Calculated properties

DFT-HSE06 predicts that LiCu3SSe (space group P3m1) has a minimum optical phonon frequency ω_min at the Γ point (imaginary modes negative) of -128.6 cm-1.
DFT-PBEsol gives Ta4CN3 (space group Pm) a resistivity ρ at 300 K of 94.2 μΩ·cm.
DFT-PBEsol predicts that TiNb2Mo5 (space group I4/mmm) has an elastic stiffness c33 of 406.1 GPa, an elastic stiffness c44 of 69.53 GPa, a Poisson's ratio (Voigt–Reuss–Hill average) of 0.331, a polycrystalline longitudinal elastic wave velocity v_l of 6.145 km s⁻¹, a transverse sound velocity v_t of the polycrystalline aggregate of 3.091 km s⁻¹ and a θ_D^el of 411.5 K.
DFT (LDA) gives MgCd2ZnSO3 (space group Pm) a computed min. direct gap of 0.329 eV.
r²SCAN+rVV10 predicts that the manganese tantalum oxide MnTa2O6 (space group C2/m) has a cell volume per atom of 12.5 Å3/atom. In the lab, MnTa2O6 (Pbcn) shows a volume of 11.71 Å³/atom (diffraction).
GW (G₀W₀@r²SCAN) predicts that the cesium potassium silver oxide Cs3KAg4O4 (space group P1) has a computed min. direct gap of 2.871 eV.
SevenNet-0+D3(BJ) (machine-learned potential) gives TiSnPtS6 (space group R3) (-2.4% biaxial strain in the (0001) plane) (remark: doubtful: it relaxed to a cell whose proportions differ from the given one's by over 8%; without LO-TO splitting) a highest Γ-point phonon frequency of 340 cm-1.
vdW-DF2 gives Heusler TiCu2Al (uniaxial strain ε = -1.5% along [110]) (remark: without LO-TO splitting) a highest Γ-point phonon frequency of 259 cm-1.
DFT-r2SCAN gives Ga3B2P3Sb2 (space group R3m) (-0.5% equibiaxial strain in (0001)) an ε_zz (z normal to the (0001) plane) of 0.201 %.
DFT-r2SCAN gives SbAlPAs (space group P-4m2) a crystal density of 4.028 g/cc, a ⟨d_NN⟩ of 2.497 Å, a unit-cell edge length a of 4.061 Å, a unit-cell parameter c of 12.73 Å and a mean Sb-site bond distance (CN = 4) of 2.757 Å.
MACE-MPA-0 (machine-learned potential) predicts that CrAl4 intermetallic (space group Im-3m) (remark: without LO-TO splitting) has a highest Γ-point phonon frequency of 359 cm-1.
PBEsol+SOC gives WMoSiGe3 (space group Amm2) a computed VBM–CBM gap of 0.00 eV.
DFT-HSE06 predicts that AuAlS2 (space group P2/c) (+2.25% uniaxial strain along [001]) (remark: without LO-TO splitting) has a highest Γ-point phonon frequency of 437 cm-1.
M06-SX predicts that the strontium zinc oxide SrZnO2 (space group P3121) has a computed min. direct gap of 4.115 eV. As measured, SrZnO2 (Pnma) has a band gap of 3.95 eV (nanostructure, optical absorption edge).
DFT-r2SCAN predicts that Rb3AuSeS (space group R3c) has a cell volume per atom of 37.5 Å3/atom.
DFT-r2SCAN gives CdS (space group R3m) a cell volume per atom of 25.4 Å3/atom. Experiment gives CdS (F-43m) a volume of 24.81 Å³/atom (diffraction).
DFT-r2SCAN predicts that stannite Cu2MnSnS4 (space group I-42m) (+1% equibiaxial strain in (110)) has a magnetization M of 0.62 μ_B/atom. Experiment gives unstrained Cu2MnSnS4 (I-42m) a saturation moment per atom of 0.5875 μB (in a saturating field, 1.4 K, vibrating-sample magnetometry).
DFT-r2SCAN gives CaAgBi (space group F-43m) a cell volume per atom of 27.8 Å3/atom.
DFT (LDA) predicts that Sr4Bi2O (space group I4mm) (remark: doubtful: it includes the strain energy of another functional's geometry) has a formation energy from the elements of -1.64 eV per atom.
DFT-r2SCAN gives MgZn4Se4Te (space group Cm) a static k value of 9.2.
r²SCAN+D3(BJ) gives KTlInTaSe4 (space group I222) an electron band mass of 1.02 m₀.
DFT-r2SCAN gives the magnesium cadmium mercury selenide MgCd3HgSe5 (space group R3m) a minimum optical phonon frequency ω_min at the Γ point (imaginary modes negative) of 19.71 cm-1, a Tr(κ_L)/3 at 300 K of 1.754 W/mK, a κ_L (⊥ c, 300 K) of 2.200 W/mK and a direction-averaged lattice contribution to the thermal conductivity at 300 K with every element isotopically pure of 1.792 W/mK.
DFT-r2SCAN gives the francium nickel hydride FrNiH (space group Cmcm) a unit-cell edge length a of 6.255 Å, a lattice parameter b of 9.884 Å, a unit-cell parameter c of 4.729 Å, a crystal density of 6.424 g/cc and a ⟨d_NN⟩ of 2.126 Å.
DFT-HSE06 gives Cr3Si-type V3Ge (shear strain of +2.4% between the [001] and [110] directions) a computed VBM–CBM gap of 0.00 eV. Experiment gives unstrained V3Ge (A15, Pm-3n) a band gap of 0 eV (a metal, no gap).